DFT results

Task: estimate the rVV10 result for C14H4S12 (space group P-1).
Answer: cell volume per atom 15.2 Å³/atom
Experimentally, it has a volume of 15.67 Å³/atom (292 K, diffraction).

Q: What does DFT-PBEsol give for TiV3Co4Ge4 (space group Pm)?
A: The cell volume per atom is 12.7 Å³/atom.

Task: estimate the PET-OMat-S (machine-learned potential) result for Ta5Mn4Ni (space group P4/mmm) (at 8 GPa).
Answer: cell volume per atom 13.9 Å³/atom

Task: estimate the rVV10 result for PtCu3 (space group Pm-3m) ([110] axis strained uniaxially by -1.5%).
Answer: cell volume per atom 13.2 Å³/atom

Task: estimate the DFT (LDA) result for C3H20Cl2N2O5Pt (space group P-1) (at 2 GPa).
Answer: cell volume per atom 7.3 Å³/atom
In experiments on C3H20Cl2N2O5Pt (P-1) at ambient pressure, the volume is 9.32 Å³/atom (150 K, diffraction).

Q: What does DFT (r2SCAN) give for TaCrIr6 (space group P4/mmm)?
A: The cell volume per atom is 14.4 Å³/atom.

Q: What does DFT (r2SCAN) give for KTlI2 (space group R-3m)?
A: The cell volume per atom is 44.4 Å³/atom.

Q: What does hybrid DFT (HSE06) give for NiFe2TiO6 (space group R3)?
A: The cell volume per atom is 9.7 Å³/atom.

Q: What does vdW-DF-cx give for Cu2ZnZrSe4 (space group I-42m)?
A: The cell volume per atom is 23.4 Å³/atom.

Q: What does rev-vdW-DF2 give for Zr4S5Se2Te (space group P3m1) (at 8 GPa)?
A: The cell volume per atom is 20.6 Å³/atom.

Task: estimate the DFT-PBEsol result for Lu2Co3NiSi4 (space group I212121).
Answer: cell volume per atom 13.8 Å³/atom

Task: estimate the PET-OMat-S (machine-learned potential) result for ordered MoIn0.5Ga0.5O4 (space group Imm2) (at 2.5 GPa).
Answer: cell volume per atom 11.6 Å³/atom

Task: estimate the DFT (r2SCAN) result for beta-diniobium carbide (at 6 GPa).
Answer: cell volume per atom 13.7 Å³/atom

Task: estimate the Tersoff (force field) result for Si3Ge4 (space group C2/m) (at 2 GPa).
Answer: cell volume per atom 21.0 Å³/atom

Q: What does DFT (r2SCAN) give for Ta2Ru (space group C2/m) ([100] axis strained uniaxially by +1.2%)?
A: The cell volume per atom is 16.6 Å³/atom.

Task: estimate the HSE06+D3 result for Ga5Al3Se5S3 (space group P3m1) (+0.75% uniaxial strain along [1-100]).
Answer: cell volume per atom 24.1 Å³/atom

Task: estimate the DFT-PBEsol result for Zr3NbMg2C2 (space group P-6m2).
Answer: cell volume per atom 17.8 Å³/atom

Task: estimate the r2SCAN+rVV10 result for YFeIrSi2 (space group I-4m2) (-2% (001) biaxial strain).
Answer: cell volume per atom 15.2 Å³/atom

Task: estimate the DFT-PBEsol result for Zr3TaC2N2 (space group R-3m).
Answer: cell volume per atom 11.8 Å³/atom

Q: What does rev-vdW-DF2 give for Re2MoTe6 (space group C2/m)?
A: The cell volume per atom is 24.8 Å³/atom.

Task: estimate the DFT-PBEsol result for V3Zn (space group Pm-3m) (spin-unpolarized).
Answer: cell volume per atom 13.1 Å³/atom

Q: What does MACE-MPA-0 (machine-learned potential) give for Ag2PtCu4Al3 (space group P3m1)?
A: The cell volume per atom is 16.3 Å³/atom.

Q: What does r2SCAN+rVV10 give for Fe3CoNi12 (space group P4/mmm)?
A: The cell volume per atom is 10.7 Å³/atom.

Task: estimate the DFT-PBEsol result for Pd2As (space group Cmc21) (-1.2% (001) biaxial strain).
Answer: cell volume per atom 15.0 Å³/atom
When unstrained Pd2As (Cmc21) is measured, the volume is 14.98 Å³/atom (diffraction).